First-principles data

Task: estimate the DFT-PBE result for CrVO3 in No. 161 ([1-100]–[11-20] shear strain: +4.5%).
Answer: net spin moment 0.20 μB per atom

Task: estimate the rev-vdW-DF2 result for MnBr2 in P-3m1 (remark: not the ground state).
Answer: net spin moment 1.67 μB per atom

Q: What does PBE+U give for Mg3FeNi8O16 in No. 160?
A: The net spin moment is 0.50 μB per atom.

Q: What does DFT-PBE give for ZrMo3Fe3Si6 in No. 35 (remark: not the ground state)?
A: The net spin moment is 0.49 μB per atom.

Q: What does DFT (r2SCAN) give for barium iron niobate (Ba2FeNbO6) in No. 123 (+2.4% [001] uniaxial strain) (remark: not the ground state)?
A: The net spin moment is 0.47 μB per atom.

Q: What does PBE+U give for Gd7Fe4InGe12 in No. 83?
A: The net spin moment is 1.89 μB per atom.

Task: estimate the PBE+D3(BJ) result for FeSbS4 in No. 8 ([010]–[001] shear strain: +2.25%).
Answer: net spin moment 0.00 μB per atom

Q: What does r2SCAN+rVV10 give for hexavanadium tridecaoxide (V6O13) in No. 12?
A: The net spin moment is 0.21 μB per atom.

Q: What does DFT (r2SCAN) give for RbPtVF6 in No. 74?
A: The net spin moment is 0.00 μB per atom.

Q: What does DFT-PBEsol give for trirutile-type nickel tantalate?
A: The net spin moment is 0.22 μB per atom.

Q: What does DFT (r2SCAN) give for MnVO4 in No. 65 ((001) in-plane biaxial strain of +2%)?
A: The net spin moment is 0.67 μB per atom.

Q: What does WC give for CoCu in No. 187 ((11-20) in-plane biaxial strain of -2.4%, no out-of-plane cell relaxation)?
A: The net spin moment is 0.81 μB per atom.

Q: What does DFT-PBEsol give for FeCo7 in P4/mmm (-1% uniaxial strain along [100])?
A: The net spin moment is 1.73 μB per atom.

Task: estimate the DFT (LDA) result for D019 Fe3Sn (ferromagnetic order).
Answer: net spin moment 1.71 μB per atom
In the lab, Fe3Sn (P63/mmc) shows a net moment of 1.7 μB/atom (at 2 K, by SQUID magnetometry, on a single crystal).

Task: estimate the DFT-PBEsol result for MnFePd6 in P4/mmm (+1.5% biaxial strain in the (001) plane).
Answer: net spin moment 1.08 μB per atom

Task: estimate the DFT (r2SCAN) result for rock salt manganese(II) oxide in No. 225 (remark: not the ground state).
Answer: net spin moment 2.50 μB per atom

Task: estimate the DFT (LDA) result for NiCu in No. 43.
Answer: net spin moment 0.05 μB per atom

Task: estimate the DFT-PBE result for CuCo6Ni in Pm.
Answer: net spin moment 1.29 μB per atom

Q: What does MS2 give for L12 Ni3Fe in Pm-3m?
A: The net spin moment is 1.33 μB per atom.
Experimentally, it has a saturation moment per atom of 1.22 μB (single crystal, 300 K, atomically ordered, volume magnetization).

Task: estimate the hybrid DFT (HSE06) result for V2S2SeTe in No. 156 (in the Mo2S2SeTe lattice).
Answer: net spin moment 0.35 μB per atom

Q: What does DFT-PBEsol give for rutile molybdenum dioxide in No. 136 (relaxed from P21/c)?
A: The net spin moment is 0.59 μB per atom.

Task: estimate the DFT (r2SCAN) result for Cs2Co2As2O7 in No. 8.
Answer: net spin moment 0.00 μB per atom

Task: estimate the DFT (LDA) result for Fe3Co2Pd5 in C2/m (-0.8% biaxial strain in the (100) plane).
Answer: net spin moment 1.43 μB per atom

Task: estimate the DFT-PBE result for MnAu2 in No. 139 ((001) in-plane biaxial strain of -1.5%).
Answer: net spin moment 1.35 μB per atom
Experiment gives unstrained MnAu2 (tetragonal, I4/mmm) a saturation moment per atom of 1.13 μB (in a saturating field, field-induced ferromagnetic state, fields up to 300 kOe, pulsed-field magnetization).